DFT results

According to PBEsol, orthorhombic AlBN2 (Pmc21) has an average κ_L at 300 K of 72.77 W m⁻¹ K⁻¹ and an average lattice thermal conductivity of the isotopically pure crystal at 300 K of 73.95 W m⁻¹ K⁻¹.
At the PET-OMAD-S+D3(BJ) (machine-learned potential) level, cristobalite-type BPO4 shows an average κ_L at 300 K of 49.05 W m⁻¹ K⁻¹, a lattice contribution to the thermal conductivity normal to the c axis at 300 K of 51.86 W m⁻¹ K⁻¹, a κ_L,c(300 K) of 43.45 W m⁻¹ K⁻¹ and an average lattice thermal conductivity of the isotopically pure crystal at 300 K of 49.29 W m⁻¹ K⁻¹.
At the PET-OMAD-S (machine-learned potential) level, stishovite (SiO2) (-2.4% strain applied along the [110] axis) shows an average κ_L at 300 K of 94.46 W m⁻¹ K⁻¹, a lattice contribution to the thermal conductivity normal to the c axis at 300 K of 80.45 W m⁻¹ K⁻¹, a κ_L,c(300 K) of 122.5 W m⁻¹ K⁻¹ and an average lattice thermal conductivity of the isotopically pure crystal at 300 K of 96.74 W m⁻¹ K⁻¹. In experiments on unstrained SiO2 (P42/mnm), the thermal conductivity is 80 W/(m K) (single crystal, 295 K, time-domain thermoreflectance).
At the PET-OMat-S (machine-learned potential) level, anatase TiO2 (I41/amd) (-1% biaxial strain in the (001) plane) shows an average κ_L at 300 K of 8.028 W m⁻¹ K⁻¹, a lattice contribution to the thermal conductivity normal to the c axis at 300 K of 9.733 W m⁻¹ K⁻¹, a κ_L,c(300 K) of 4.617 W m⁻¹ K⁻¹ and an average lattice thermal conductivity of the isotopically pure crystal at 300 K of 8.047 W m⁻¹ K⁻¹. In the lab, TiO2 (I41/amd) shows a thermal conductivity of 13.9 W/(m K) (film, 345 nm, in the basal plane, 295 K, beam-offset time-domain thermoreflectance) and a thermal conductivity of 4.3 W/(m K) (film, 345 nm, along c, 295 K, time-domain thermoreflectance). In the lab, TiO2 (anatase, I41/amd) shows a thermal conductivity of 5.7 W/(m K) (300 nm polycrystalline sputtered film, through-thickness, electrical conductivity below 3 S/m, pulsed light heating thermoreflectance).
According to PBEsol, zinc-blende Si0.5Ge0.5 (biaxially strained by -2.4% in the (001) plane) (remark: doubtful) has an average κ_L at 300 K of 100.8 W m⁻¹ K⁻¹, a lattice contribution to the thermal conductivity normal to the c axis at 300 K of 96.26 W m⁻¹ K⁻¹, a κ_L,c(300 K) of 109.9 W m⁻¹ K⁻¹ and an average lattice thermal conductivity of the isotopically pure crystal at 300 K of 132.3 W m⁻¹ K⁻¹.
At the PET-OMat-S (machine-learned potential) level, antifluorite Li2Te (external pressure of 3 GPa) shows an average κ_L at 300 K of 11.51 W m⁻¹ K⁻¹ and an average lattice thermal conductivity of the isotopically pure crystal at 300 K of 12.42 W m⁻¹ K⁻¹.
At the PET-OMAD-S (machine-learned potential) level, trigonal GaAl2Sb3 (P3m1) shows an average κ_L at 300 K of 32.61 W m⁻¹ K⁻¹, a lattice contribution to the thermal conductivity normal to the c axis at 300 K of 33.13 W m⁻¹ K⁻¹, a κ_L,c(300 K) of 31.55 W m⁻¹ K⁻¹ and an average lattice thermal conductivity of the isotopically pure crystal at 300 K of 33.19 W m⁻¹ K⁻¹.
At the PET-OMat-S (machine-learned potential) level, hexagonal diamond Si (external pressure of 2 GPa) shows an average κ_L at 300 K of 111.4 W m⁻¹ K⁻¹, a lattice contribution to the thermal conductivity normal to the c axis at 300 K of 113.5 W m⁻¹ K⁻¹, a κ_L,c(300 K) of 107.1 W m⁻¹ K⁻¹ and an average lattice thermal conductivity of the isotopically pure crystal at 300 K of 117.2 W m⁻¹ K⁻¹. As measured, Si (Fd-3m) at ambient pressure has a thermal conductivity of 156 W/(m K) (300 K, handbook value). As measured, Si (diamond, Fd-3m) at ambient pressure has a thermal conductivity of 1.5 W/(cm K), or 150 W/(m K).